1. AlB2-type chromium diboride (space group P6/mmm): rev-vdW-DF2 volume 7.6 Å³ per atom; vs measured: volume 7.82 Å³/atom (diffraction)
2. SiB6 (space group Pm-3m): DFT (LDA) volume 9.7 Å³ per atom; vs measured: volume 10.06 Å³/atom (diffraction)
3. Ta$_{4}$AlC$_{3}$ MAX phase: HSE06+D3 volume 12.2 Å³ per atom; vs measured: volume 12.64 Å³/atom (293 K, diffraction)
4. bcc elemental tantalum: RPBE volume 18.6 Å³ per atom; vs measured: volume 18.01 Å³/atom (diffraction)
5. rock-salt TmTe (space group Fm-3m), 4f electrons in the valence: RPBE volume 32.8 Å³ per atom; vs measured: volume 27.57 Å³/atom (diffraction)
6. nine-layer rhombohedral barium ruthenium trioxide: BLYP volume 14.8 Å³ per atom; vs measured: volume 13.78 Å³/atom (diffraction)
7. orthorhombic caesium tetrachlorocuprate (space group Pnma): BEEF-vdW volume 36.2 Å³ per atom; vs measured: volume 32.88 Å³/atom (diffraction)
8. alpha-tin(II) oxide (space group P4/nmm): r²SCAN+D3 volume 17.2 Å³ per atom; vs measured: volume 17.48 Å³/atom (diffraction)
9. trigonal antimony(III) iodide: DFT-r2SCAN volume 44.4 Å³ per atom; vs measured: volume 42.20 Å³/atom (diffraction)
10. Fe2(SeO3)3 (space group P63/m): vdW-DF-cx volume 14.0 Å³ per atom; vs measured: volume 14.04 Å³/atom (293 K, diffraction)
11. rhombohedral trinickel tellurate (space group R3): HSE06+D3 (remark: D3 may have made this false) volume 10.2 Å³ per atom; vs measured: volume 10.34 Å³/atom (diffraction)
12. filled skutterudite CeFe4P12 (space group Im-3): r²SCANh volume 13.6 Å³ per atom